Calculated properties

Calculations on orthorhombic WMo3S6Se2 (space group Pmm2, no. 25) with GFN1-xTB (tight binding) (remark: doubtful: it relaxed to a cell whose proportions differ from the given one's by over 8%) yield a B0 of 53 GPa.
With DFT-PBE, we obtain for B1 sodium fluoride ((111) biaxial strain, ε = +1%) a lowest zone-centre optic mode frequency (negative when imaginary) of 219.9 cm⁻¹, an average ε∞ of 1.849, a zero-frequency electronic refractive index (directional average) of 1.360 and an optical anisotropy Δn (ne − no) of 0.000. In experiments on unstrained NaF (Fm-3m), the electronic permittivity is 1.74. In experiments on unstrained NaF (villiaumite, cubic, Fm-3m), the refractive index is 1.328 (at 589 nm, approximate value).
Calculations on monoclinic RuNi3Ge2Si2 (space group Pm, no. 6) ((001) biaxial strain, ε = -2%) with DFT-PBE yield a mean density of states in a window of roughly ±0.2 eV centred on EF of 0.269 states/eV per atom, a strain energy of 9.100 meV per atom and a direction-averaged in-plane stress σip (positive for tension) of -5.557 GPa.
With rev-vdW-DF2, we obtain for tetragonal Fe2PCl (space group P4mm, no. 99) (+1% axial strain in the [110] direction) a mean density of states in a window of roughly ±0.2 eV centred on EF of 0.694 states/eV per atom, an average Fermi velocity of 2.282 10⁵ m/s, an electron spin polarization in an energy window around EF of -24.06 %, a highest spin magnetic moment among all atomic sites of 2.084 μB, a strain energy of 0.788 meV per atom and a uniaxial tensile stress (negative in compression) of 1.591 GPa.
With MACE-MPA-0 (machine-learned potential), we obtain for rhombohedral Cd2Zn3SeTe4 (space group R3m, no. 160) a lowest zone-centre optic mode frequency (negative when imaginary) of 25.28 cm⁻¹.
Calculations on ZrWMo2S8 (space group Pmm2) (-1% uniaxial strain along [100]) with PBE+D3(BJ) (remark: doubtful: the average over energy may be far from the value at the Fermi level itself, and can even change the other way) yield a mean density of states in a window of roughly ±0.4 eV centred on EF of 0.298 states/eV per atom.
Calculations on rhombohedral CaZnNI (space group R3m, no. 160) with SCAN (remark: doubtful: it includes the strain energy of another functional's geometry) yield a formation energy from the elements of -0.71 eV per atom.
With DFT (LDA), we obtain for hexagonal SrAlGe (space group P-6m2, no. 187) a formation energy from the elements of -0.54 eV per atom.
Calculations on alpha-cristobalite germanium dioxide (+1% axial strain in the [110] direction) with DFT (LDA) yield a volume of 13.0 A^3/atom. When unstrained GeO2 (P42/mnm) is measured, the volume is 9.22 Å³/atom (diffraction).
With GFN1-xTB (tight binding), we obtain for monoclinic GaAl2P3 (space group Cc, no. 9) ((010) biaxial strain, ε = +2.4%) a strain energy of 10.75 meV per atom and a direction-averaged in-plane stress σip (positive for tension) of 3.227 GPa.
Calculations on a free-standing 2D crystal of ordered W0.5Mo0.5S2 (-1% in-plane biaxial strain) with DFT-PBE yield a CBM depth below vacuum of 4.00 eV.
With DFT (LDA), we obtain for monoclinic ordered Zr0.5Ti0.5Cl4 (space group P2, no. 3) ((001) biaxial strain, ε = +0.5%) (remark: doubtful) a mh* (harmonic average over directions) of 1.797 m_e.
Calculations on a free-standing 2D crystal of MnBi2S4 (+1% in-plane biaxial strain) with revTPSS yield a CBM depth below vacuum of 4.75 eV.
Calculations on tetragonal ordered GaP0.5Sb0.5 (space group P-4m2, no. 115) with DFT-PBE yield a mass density of 4.828 g/cc, a mean distance to the closest neighbouring atom of 2.516 Å, a lattice parameter along the a axis of 4.147 Å, a c lattice constant of 11.69 Å and a mean distance between the antimony site and the 4 closest atoms of 2.630 Å.
Calculations on α-CsCl (space group Pm-3m) (at 2 GPa) with DFT (LDA) yield an average ε∞ of 3.326, a zero-frequency electronic refractive index (directional average) of 1.824 and an optical anisotropy Δn (ne − no) of 0.000. As measured, CsCl (Pm-3m) at ambient pressure has an electronic permittivity of 2.6 and a refractive index of 1.644 (at 538 nm).
Calculations on a free-standing 2D crystal of WVS2Se2 with DFT-PBE yield a formation energy from the elements of -0.73 eV per atom.
Calculations on trigonal MgZnSSe (space group P3m1, no. 156) with DFT-PBEsol yield a calculated smallest valence-to-conduction band gap at the same k-point of 1.880 eV.
Calculations on SnSrHf2O6 (space group P4/mmm) with MACE-MPA-0 (machine-learned potential) yield a volume of 14.2 A^3/atom.
With PBE+D3(BJ), we obtain for orthorhombic AlBN2 (space group Amm2, no. 38) a lattice parameter along the a axis of 6.195 Å, a unit cell dimension b of 2.773 Å, a c lattice constant of 14.98 Å, a mass density of 2.547 g/cc, a mean distance to the closest neighbouring atom of 1.559 Å and a shortest B nearest-neighbour distance of 1.382 Å.
Calculations on Hg2SSe (space group Cm) with PET-MAD-S 1.6 (machine-learned potential) yield a GH of 13.73 GPa and a Hill-averaged Young's modulus of 37.73 GPa.
Calculations on trigonal ordered CdSe0.5Te0.5 (space group P3m1, no. 156) with DFT-PBE yield a volume of 33.0 A^3/atom.
With rev-vdW-DF2, we obtain for orthorhombic FeCoSeTe (space group Pmm2, no. 25) a mean density of states in a window of roughly ±0.2 eV centred on EF of 0.546 states/eV per atom and an average Fermi velocity of 3.234 10⁵ m/s.
Calculations on tetragonal RuIrSi4 (space group P4/mmm, no. 123) ((110) biaxial strain, ε = +2%) with DFT (r2SCAN) yield a mean density of states in a window of roughly ±0.2 eV centred on EF of 0.533 states/eV per atom.
With DFT-PBE, we obtain for half-Heusler IrMnSb a mean density of states in a window of roughly ±0.2 eV centred on EF of 0.507 states/eV per atom, an average Fermi velocity of 4.107 10⁵ m/s, an electron spin polarization in an energy window around EF of 45.79 %, a highest spin magnetic moment among all atomic sites of 3.265 μB, a GH of 41.83 GPa and a Hill-averaged Young's modulus of 113.0 GPa.
Calculations on A15 Mo3Ge (space group Pm-3n, no. 223) with optB88-vdW yield a mean density of states in a window of roughly ±0.2 eV centred on EF of 0.535 states/eV per atom.
Calculations on tetragonal CdSnO2 (space group P4mm, no. 99) with rev-vdW-DF2 yield a formation energy from the elements of -1.12 eV per atom.
With DFT-PBEsol, we obtain for PbPt3S4 (space group Pmmm) a mean density of states in a window of roughly ±0.2 eV centred on EF of 0.405 states/eV per atom.
Calculations on hexagonal RhCo (space group P-6m2, no. 187) with DFT-PBEsol yield a total magnetic moment per atom of 1.17 μB per atom.
Calculations on Pb3SSe2 (space group P-3m1) with DFT-PBEsol yield a volume of 24.6 A^3/atom.
With PBE+D3(BJ), we obtain for hexagonal ReSTe (space group P-6m2, no. 187) a lattice parameter along the a axis of 3.310 Å, a c lattice constant of 12.73 Å, a mass density of 9.509 g/cc, a mean distance to the closest neighbouring atom of 2.555 Å, a shortest Re nearest-neighbour distance of 2.398 Å and a longest center-to-vertex distance in the Re coordination polyhedron of 2.712 Å.
With DFT (LDA), we obtain for 1T-hafnium disulfide ((0001) biaxial strain, ε = -1.2%) a volume of 20.3 A^3/atom.
Calculations on MgTiSe3 (space group Cm) with DFT (r2SCAN) yield a mass density of 4.459 g/cc, a mean distance to the closest neighbouring atom of 2.519 Å, a lattice parameter along the a axis of 19.58 Å, a unit cell dimension b of 3.703 Å, a c lattice constant of 6.358 Å and a β (conventional cell) of 92.49 degrees.